Calculated properties

Calculations on monazite LaPO$_4$ with hybrid DFT (HSE06) yield a cell volume per atom of 12.9 Å³ per atom. When LaPO4 (P21/c) is measured, the volume is 12.74 Å³/atom (diffraction).

With DFT (PBEsol), we obtain for tetragonal Nb$_2$Si [I4/mcm] a cell volume per atom of 16.0 Å³ per atom.

With DFT (PBEsol), we obtain for La3CuSn2 [Pnma] a cell volume per atom of 28.5 Å³ per atom.

With DFT (r2SCAN), we obtain for Cu6FeTiSe8 [P-42m] a cell volume per atom of 21.7 Å³ per atom.

Calculations on orthorhombic CuSbS [Pnma] with r2SCAN+rVV10 yield a cell volume per atom of 22.1 Å³ per atom.

With r2SCAN+rVV10, we obtain for rhombohedral Dy$_6$WO$_{12}$ [R$\bar{3}$] a cell volume per atom of 13.3 Å³ per atom.

Calculations on trigonal CrSe$_2$ [P$\bar{3}$m1] with r2SCAN+U+rVV10 yield a cell volume per atom of 20.5 Å³ per atom.

With r2SCAN+rVV10, we obtain for monoclinic Ag$_8$Cd$_3$Sn$_4$VSe$_{12}$S$_4$ [Cm] a cell volume per atom of 26.3 Å³ per atom.

With DFT (r2SCAN), we obtain for rhombohedral Rh$_4$Cu [R$\bar{3}$m] a cell volume per atom of 13.4 Å³ per atom.

With DFT (r2SCAN), we obtain for CaYIO6 [P-31c] a cell volume per atom of 14.0 Å³ per atom.

Calculations on cubic PdIn$_2$ [Fm$\bar{3}$m] with r2SCAN+rVV10 yield a cell volume per atom of 21.5 Å³ per atom.

Calculations on tetragonal Al2CeCu4 [I4/mmm] with DFT (r2SCAN) yield a cell volume per atom of 15.2 Å³ per atom.

Calculations on Al4SnO7 [Pmn21] with r2SCAN+rVV10 yield a cell volume per atom of 13.3 Å³ per atom.

Calculations on monoclinic Cs$_2$Gd$_2$Sb$_2$Se$_9$ [C2/m] with r2SCAN+rVV10 yield a cell volume per atom of 30.2 Å³ per atom.

Calculations on rhombohedral SbSiTe3 [R-3] with r2SCAN+rVV10 yield a cell volume per atom of 32.6 Å³ per atom.

With r2SCAN+rVV10, we obtain for cubic GaHf$_3$N$_4$ [Pm$\bar{3}$m] a cell volume per atom of 11.4 Å³ per atom.